DFT results

Calculations on MgSiPAs (space group Cc) with HSE06 yield a volume of 22.1 Å³/atom.
Calculations on Ru$_3$Ga$_2$Al (space group Cmmm) with PBEsol yield a volume of 13.3 Å³/atom.
With optPBE-vdW, we obtain for MnP-type molybdenum monoarsenide (space group Pnma) a volume of 16.8 Å³/atom.
Calculations on In$_3$GaBNP$_4$ (space group Cm) with PBEsol yield a volume of 18.9 Å³/atom.
Calculations on Sr$_3$Cd$_2$P$_4$ (space group C2/m) with r2SCAN+D3(BJ)-ATM yield a volume of 24.5 Å³/atom.
With r2SCAN, we obtain for CuNiAl$_4$Ru$_4$ (space group P4/m) a volume of 12.9 Å³/atom.
With r2SCAN, we obtain for BaPdGaGe$_2$ (space group Fmm2) a volume of 21.9 Å³/atom.
With r2SCAN, we obtain for ScAgGe (space group P$\bar{6}$m2) a volume of 18.7 Å³/atom.
With PBEsol, we obtain for Ti$_6$N$_5$ (space group C2/m) a volume of 10.1 Å³/atom.
With PET-OMat-S (machine-learned potential), we obtain for MnRhIrSi (space group F-43m) a volume of 13.5 Å³/atom.
Calculations on ordered Cs$_{1.5}$Na$_{0.5}$AuAs (space group Pm) with PBEsol yield a volume of 33.1 Å³/atom.
With HSE06, we obtain for Ba$_3$MoWO$_9$ (space group R3c) a volume of 14.9 Å³/atom.
Calculations on MgSc5Ni6 (space group Immm) with PET-OMat-S (machine-learned potential) yield a volume of 15.6 Å³/atom.
With SevenNet-0+D3(BJ) (machine-learned potential), we obtain for NaInSi2O6 (space group C2/c) a volume of 11.8 Å³/atom. Experiment gives it a volume of 11.59 Å³/atom (diffraction).
With HSE06, we obtain for ordered Hf$_3$Al$_{0.5}$In$_{0.5}$P (space group Amm2) a volume of 20.3 Å³/atom.
With WC, we obtain for HfSeH$_2$ (space group R3m) a volume of 11.7 Å³/atom.
With r2SCAN+rVV10, we obtain for GaAlBAs$_3$ (space group Cm) a volume of 19.4 Å³/atom.
Calculations on ordered Sc$_{0.2}$In$_{0.8}$N (space group I4/m) with r2SCAN yield a volume of 12.5 Å³/atom.
Calculations on AgIn (space group P6/mmm) with PET-OMat-S (machine-learned potential) yield a volume of 23.6 Å³/atom.
With HSE06, we obtain for NaAg2Cl3 (space group I4/mmm) a volume of 22.2 Å³/atom.
With LDA, we obtain for YScZnIn (space group P4$_2$/mmc) a volume of 21.1 Å³/atom.
Calculations on Sc$_6$Ru$_5$Sn (space group Immm) with PBEsol yield a volume of 16.7 Å³/atom.
With HSE06+D3, we obtain for Hf2ZrS5Te (space group P1) a volume of 24.8 Å³/atom.
With LDA, we obtain for Co$_3$Sn$_4$ (space group R$\bar{3}$m) a volume of 17.2 Å³/atom.